Calculations on monoclinic Cu₂HgGeS₂Te₂ (#5) (+2% (010) biaxial strain) with HISS yield a calculated energy gap of 1.2 eV.

With HISS, we obtain for cristobalite-type germania (#92) (uniaxial [100] strain of +2.25%) a calculated energy gap of 6.8 eV. When unstrained GeO2 (rutile, P42/mnm) is measured, the band gap is 4.6 eV.

Calculations on hexagonal InGaO₃ (#194) (+1.6% (112̄0) biaxial strain) with HSE06 yield a calculated energy gap of 3.1 eV. Measurements on unstrained InGaO3 (β-Ga2O3 type, C2/m) find a band gap of 3.3 eV (approximate).

With MS2, we obtain for Ag (Fm-3m) a calculated energy gap of 0.0 eV. Experiment gives it a band gap of 0 eV (a metal, no gap).

With HISS, we obtain for tetragonal Na₂MgSnSe₄ (#82) (at a pressure of 1 GPa) a calculated energy gap of 3.1 eV.

Calculations on magnesium metasilicate post-perovskite (#63) with PBEsol+D3(BJ) yield a calculated energy gap of 5.2 eV. When MgSiO3 (enstatite, Pbca) is measured, the band gap is 8.8 eV (300 K, normal-incidence specular reflectance).

With GW (G0W0 from r²SCAN), we obtain for monoclinic C₂H₃AgClN (#11) (at a pressure of 6 GPa) a calculated energy gap of 4.9 eV.

With CAM-B3LYP, we obtain for SrPb3Ga4O10 (P1) a calculated energy gap of 5.4 eV.